Calculated properties

Calculations on the (101) surface of In5S5Cl (P21/m, #11) with r²SCAN yield a surface energy σ of 0.27 J/m². Calculations on perovskite thulium cobaltite with r2SCAN+U yield a mass per unit volume of 9.22 g/cm3 and a decomposition energy ΔEd (compound minus competing phases) of 1 meV atom⁻¹. With r²SCAN, we obtain for Cr3Si-type Nb3Si a volume per atom of 16.6 Å^3/atom. When Nb3Si (Pm-3m) is measured, the volume is 18.79 Å³/atom (diffraction). Calculations on PbSbO2Cl (Cmcm, #63) with r2SCAN+rVV10 yield a rigidity modulus of 29 GPa and a tensile modulus of 75 GPa. Calculations on HfCrB4 (Cmmm, #65) with GGA-PBEsol yield an E_f of -0.73 eV atom⁻¹. With B3LYP, we obtain for LiSrN (P42/mmc, #131) a volume per atom of 18.2 Å^3/atom. With HSE, we obtain for BiAuSe (Pca21, #29) a computed direct band gap of 0.66 eV. With r²SCAN, we obtain for ThCu4Al8 (I4/mmm, #139) a rigidity modulus of 62 GPa and a tensile modulus of 157 GPa.